GeTa$_{2}$O$_{6}$ [P$\bar{1}$] / DFT (r2SCAN) / bulk modulus B: 118 GPa
Cs$_{2}$Mg$_{15}$H$_{32}$ [C2/m] / r²SCAN+rVV10 / bulk modulus B: 32 GPa
Mg$_{3}$Al [Pm$\bar{3}$m] / DFT (r2SCAN) / bulk modulus B: 48 GPa
MgNi$_{2}$ [Fd$\bar{3}$m] / DFT (r2SCAN) / bulk modulus B: 139 GPa
Nb$_{3}$Ni$_{8}$Pd [I4/mmm] / DFT (r2SCAN) / bulk modulus B: 227 GPa
GaAl$_{5}$O$_{9}$ [C2/m] / DFT (r2SCAN) / bulk modulus B: 201 GPa
Y$_{2}$Co$_{3}$Ni [R$\bar{3}$m] / DFT (r2SCAN) / bulk modulus B: 112 GPa
BaSc6In7Te14 [R-3] / r²SCAN+rVV10 / bulk modulus B: 36 GPa
Rh4PdCu4Zn7Ge2 [P4/mmm] / r²SCAN+rVV10 / bulk modulus B: 169 GPa
Na$_{3}$CuNb$_{2}$Sb$_{2}$O$_{12}$ [P$\bar{1}$] / DFT (r2SCAN) / bulk modulus B: 76 GPa
RbC$_{9}$ [P6$_{3}$/mmc] / DFT (r2SCAN) / bulk modulus B: 101 GPa
Li$_{2}$Ni$_{23}$O$_{24}$ [P2/m] / DFT (r2SCAN) / bulk modulus B: 206 GPa
Cu$_{4}$WO$_{5}$ [I4] / r²SCAN+U+rVV10 / bulk modulus B: 157 GPa
Hf4TlPbB6 [P3m1] / DFT (r2SCAN) / bulk modulus B: 127 GPa
BaThSc$_{2}$PtGeN [P4/nmm] / DFT (r2SCAN) / bulk modulus B: 62 GPa
InSe [C2/m] / r²SCAN+rVV10 / bulk modulus B: 26 GPa; vs experiment: InSe (3-layer polytype, R3m): bulk modulus = 24 GPa (single crystal, single-crystal X-ray diffraction under pressure)